First-principles data

Compound & Symmetry & System & Theory & Remark & Result & experiment \\
\hline
rhombohedral Li$_2$TaNbO$_6$ & R3 & - & DFT-PBEsol & - & static permittivity 41 & - \\
rhombohedral SnSb$_2$Te$_4$ & R-3m & neutral tellurium vacancy defect (Vac$_{\mathrm{Te}}$) (3-fold site), 28-atom simulation cell, with respect to the elemental phases & r2SCAN+rVV10 & - & defect formation energy 1.8 eV & - \\
wurtzite AlAs(10-10) slab & - & 13.8 Å slab & RPBE & - & calculated band gap 1.5 eV & bulk AlAs (cubic, F-43m): band gap 2.16 eV (indirect) \\
orthorhombic Mg$_2$CdZn$_3$O$_6$ & Pmmm & - & MACE-MPA-0 (machine-learned potential) & - & energy of formation -1.8 eV/atom & - \\
2H-ZnSe & - & neutral zinc vacancy defect (Vac$_{\mathrm{Zn}}$), 36-site supercell, μ_Se at the Se-rich limit & PET-OMat-S (machine-learned potential) & - & defect formation energy 1.5 eV & - \\
stishovite (SiO$_2$) & - & - & non-SCC DFTB (tight binding) & - & volume 7 Å³/atom & volume 7.77 Å³/atom (diffraction) \\
orthorhombic GaAlPAs & Pmm2 & neutral arsenic vacancy defect (Vac$_{\mathrm{As}}$), 32-atom simulation cell, with respect to the elemental phases & DFT-PBEsol & - & defect formation energy 3.4 eV & - \\
rocksalt ZnO(001) slab & Fm-3m & 4.3 Å slab & HSEsol & - & calculated band gap 2.4 eV & bulk ZnO (P63mc): band gap 3.2 eV (300 K) \\
monoclinic MoSeTe & Pm & two-dimensional crystal, 2-layer-thick film & optB88-vdW & doubtful & electron affinity 4.0 eV & - \\
KMo3Se3 & P63/m & S substituting for Se, 1 in 12 & DFT (r2SCAN) & - & substitution energy -0.3 eV & - \\
tetragonal CrNbO$_4$ & I-4m2 & - & DFT (r2SCAN) & - & calculated band gap 0.2 eV & CrNbO4 (alloy, P42/mnm): band gap 2.39 eV (UV-vis diffuse reflectance) \\
tetragonal Th$_2$AsPTe$_2$ & P-4m2 & - & SevenNet-l3i5 (machine-learned potential) & - & shear modulus (Hill average) 23.32 GPa; Young's modulus (Hill average) 63.12 GPa; energy of mixing from ThAsTe and ThPTe in the P4/nmm structure -1.916 meV/atom; Poisson's ratio (Hill average) 0.354; longitudinal speed of sound in a polycrystal 3.490 km/s; transverse speed of sound in a polycrystal 1.661 km/s & - \\
orthorhombic BaCa$_2$F$_6$ & Immm & - & DFT-PBE & - & energy of formation -3.9 eV/atom & - \\
antifluorite Li$_2$O(111) slab & - & 10.6 Å slab & PBE+D3(BJ) & - & calculated smallest direct gap 2.905 eV & - \\
CuPt-ordered Ga$_{0.5}$Al$_{0.5}$As(11-20) slab & R3m & 4.1 Å slab & PBE+D3(BJ) & - & calculated band gap 1.7 eV & - \\
L12 AgAu$_3$ & - & - & DFT-PBEsol & - & density of states within about 0.4 eV of the Fermi level 0.271 states/eV per atom; shear modulus (Hill average) 30.22 GPa; Young's modulus (Hill average) 85.32 GPa; highest zone-centre vibration of the computed cell 160.2 cm⁻¹; energy of mixing from Ag and Au in the Fm-3m structure -46.77 meV/atom; Poisson's ratio (Hill average) 0.412 & - \\
hexagonal BN & P-6m2 & two-dimensional crystal, 2-layer-thick film & rev-vdW-DF2 & doubtful & ionization energy 6.0 eV & - \\
Al5AsSb4 & R3m & (11-20) surface, 6.4 Å film & DFT-PBEsol & - & surface energy 0.7 J/m2 & - \\
Sc2Ge2S5 & P-3m1 & sheet, 1 layer & rev-vdW-DF2 & - & cleavage energy 0.3 J/m2 & - \\
2H-AgCoO$_2$(11-20) slab & P6$_3$/mmc & 7.2 Å slab & DFT (r2SCAN) & - & electron affinity 4.6 eV & - \\
m-HfO$_2$(001) slab & - & 13.2 Å slab & DFT (LDA) & - & calculated band gap 3.6 eV & bulk HfO2 (monoclinic, P21/c): band gap 5.8 eV \\
tetragonal TiNbRu$_2$(110) slab & P4/mmm & 6.5 Å slab & DFT-PBEsol & - & mean distance to the nearest neighbour 2.623 Å; distance between the film's outermost nuclei 4.518 Å; shortest distance between two atoms 2.566 Å & - \\
Sb2SeTe2 & R3m & sheet, 1 layer & HSE06@PBE & doubtful & electron affinity 4.3 eV & - \\
löllingite-type RuAs$_2$ & - & neutral ruthenium vacancy defect (Vac$_{\mathrm{Ru}}$), supercell size: 24 atoms & PBEsol0 & - & calculated gap between filled and empty levels 0.806 eV & - \\
AlH3 & Pnnm & (010) surface, 7.4 Å film & DFT (r2SCAN) & - & calculated band gap 3.5 eV & bulk AlH3 (R-3c): optical gap 3.72 eV (powder, UV-vis diffuse reflectance absorption edge) \\
zincblende MgO & - & - & PBEsol+U & - & volume 12 Å³/atom & MgO (Fm-3m): volume 9.35 Å³/atom (300 K, diffraction) \\
monoclinic Hf$_5$N$_5$O$_2$ & C2/m & neutral nitrogen vacancy defect (Vac$_{\mathrm{N}}$) (site 3 of 3), supercell size: 36 atoms & DFT (r2SCAN) & - & density of states within about 0.4 eV of the Fermi level 0.107 states/eV per atom & - \\
VNbSe4 & P-6m2 & Mo substituting for Nb, 1 in 4 & DFT-PBE & doubtful: it includes the strain energy of another functional's geometry & substitution energy 0.6 eV & - \\
rhombohedral CdSb$_2$TiS$_6$ & R3 & neutral antimony vacancy defect (Vac$_{\mathrm{Sb}}$) (site 1 of 2), 30-atom simulation cell, with respect to the elemental phases & DFT (r2SCAN) & doubtful: it includes the strain energy of another functional's geometry & defect formation energy 2.0 eV & - \\
YFeNi2Pt2 & Amm2 & - & SevenNet-0 (machine-learned potential) & - & elastic Debye temperature 270.4 K & - \\
Cd4TeSe3 & Pm-3m & - & PET-OMat-S (machine-learned potential) & doubtful: the cell and its end members may not have kept one structure & energy of mixing from CdTe and CdSe in the Fm-3m structure 26.61 meV/atom & - \\
tetragonal HfNbC$_2$ & P4/mmm & neutral carbon vacancy defect (Vac$_{\mathrm{C}}$) (next to 4 Hf and 2 Nb), 32-atom simulation cell, with respect to the elemental phases & DFT (r2SCAN) & - & defect formation energy 1.4 eV & - \\